First-principles data

When Al2Se3(0 1 0) surface (Cc) (t_film = 13.4 Å) is calculated with PBEsol+D3 (remark: doubtful: it includes the strain energy of another functional's geometry), the surface energy σ is 0.6 J/m2. When Gd2O2Se (P-3m1) is calculated with MACE-MPA-0+D3(BJ) (machine-learned potential), the average volume per atom is 18 A^3/atom. When it is measured, the volume is 17.81 Å³/atom (diffraction). When B20 CoGe(0 0 1) surface (P213) (t_film = 13.9 Å) is calculated with GGA-PBE, the electron work function is 4.5 eV. When a neutral Mo-on-Se antisite (site 1 of 4) in WMo3Se8 (Pmm2) (24-atom cell) is calculated with r2SCAN meta-GGA (remark: doubtful), the net μ_spin per cell is 2 μ_B.